When TiHf2NbO8 in Cm is calculated with DFT-LDA (remark: doubtful: it includes the strain energy of another functional's geometry), the E_form is -3.46 eV per atom.

We ran r²SCAN on Bi2Sn2Zn in I4/mmm, No. 139 and found that its atomic volume is 29.2 A^3/atom.

When Cd5ZnSe4Te2 in P3m1 is calculated with GGA-PBEsol, the cell parameter a is 4.339 Å, the c-axis length is 21.47 Å, the ρ is 5.685 g/cc and the average nearest-neighbor distance is 2.631 Å.

We ran GGA-PBEsol on Cd2La3Sn4 in C2/m, No. 12 and found that its atomic volume is 27.7 A^3/atom.

We ran PET-OMat-S (machine-learned potential) on As2CdNa2Zn in P-4m2, No. 115 and found that its Voigt–Reuss–Hill shear modulus is 14.55 GPa, its Hill Young's modulus EH is 37.82 GPa, its C11 is 62.88 GPa, its C12 is 16.06 GPa, its C13 is 17.83 GPa and its C33 is 55.09 GPa.

We ran PET-OMat-S (machine-learned potential) on Ag4AuIn in Cmmm, No. 65 and found that its compression modulus is 86 GPa.

We ran PET-OMat-S (machine-learned potential) on Mn2CoPb3 in Cmmm and found that its min. optical phonon freq. at Γ (imag. as negative) is 19.50 cm⁻¹.

We ran r2SCAN+D4 on BS in Fmm2, No. 42 and found that its computed energy gap is 2.31 eV. As measured, BS (rhombohedral layered r-BS, R-3m) has a band gap of 3.1 eV (powder, 300 K, UV-visible absorption spectroscopy).